At the DFT (PBEsol) level, a (010) slab of RuIr2Co (Cm, #8) (5.4 Å film) shows a calculated band gap of 0.00 eV.
According to HISS, a (001) slab of AuBi (Fddd, #70) (11.6 Å film) has a calculated band gap of 0.00 eV.
According to r²SCAN+SOC, a (110) slab of chalcopyrite BeGeN2 (7.4 Å film) has a calculated band gap of 2.23 eV. Experiment gives bulk BeGeN2 (Pmc21) a band gap of 4.9 eV (powder, diffuse reflectance).
At the HISS level, a (110) slab of La2H5 (I41/amd, #141) (3.9 Å film) shows a calculated band gap of 0.00 eV.
At the HSE06 hybrid DFT level, a (100) slab of ordered SnS0.2Se0.8 (I4/mmm, #139) (4.2 Å film) shows a calculated band gap of 1.78 eV.
According to DFT-LDA, In3P2As (I-4m2, #119) has a calculated band gap of 0.00 eV.
At the r2SCAN meta-GGA level, ordered Ta1.5Nb1.5Co2Cu (I4/mmm, #139) shows a calculated band gap of 0.00 eV.
According to r²SCAN+D4, a (010) slab of Mg2Au3Ag3 (Immm, #71) (9.6 Å film) has a calculated band gap of 0.00 eV.
At the HSEsol+SOC level, a (100) slab of LaIr2In2 (I4/mmm, #139) (4.3 Å film) shows a calculated band gap of 0.00 eV.
At the DFT (PBEsol) level, a (110) slab of Cs3H2F (I4/mmm, #139) (9.2 Å film) shows a calculated band gap of 2.37 eV.
At the r²SCAN+SOC level, a (11-20) slab of RbAlSbH (R3m, #160) (13.1 Å film) shows a calculated band gap of 1.34 eV.
According to evGW@r²SCAN, Li5AgO4 (C2/m, #12) has a calculated band gap of 4.67 eV.
According to HSE06 hybrid DFT, NbVRu2 (P4/mmm, #123) has a calculated band gap of 0.00 eV.
At the r²SCAN+rVV10 level, ZrSnMoSe6 (P-31c, #163) shows a calculated band gap of 0.00 eV.
At the r2SCAN meta-GGA level, WRu2 (I41/amd, #141) shows a calculated band gap of 0.00 eV.
According to r2SCAN meta-GGA, MgHf3Ti2Ni6 (Immm, #71) has a calculated band gap of 0.00 eV.
At the r²SCAN+rVV10 level, a (110) slab of NiTaO4 (I41md, #109) (9.3 Å film) shows a calculated band gap of 0.81 eV.
According to HSE06 hybrid DFT, LiRhS2 (P-3m1) has a calculated band gap of 1.96 eV.
According to HISS, CoAu3Ni3 (Imm2, #44) has a calculated band gap of 0.00 eV.
According to HSE06 hybrid DFT, BaSb2Al2O7 (R32, #155) has a calculated band gap of 4.47 eV.
At the HSE06 hybrid DFT level, the (100) surface of SrCaTi2O6 (I-42m) (10.8 Å film) shows a calculated band gap of 4.08 eV.
According to HISS, a (100) slab of MnFeSn4 (I422, #97) (6.5 Å film) has a calculated band gap of 0.00 eV.
According to HISS+SOC, LaLuRh5B4 (Fmm2, #42) has a calculated band gap of 0.00 eV.
According to HSE06 hybrid DFT, a (100) slab of strontium molybdate (Cmcm, #63) (7.6 Å film) has a calculated band gap of 5.80 eV.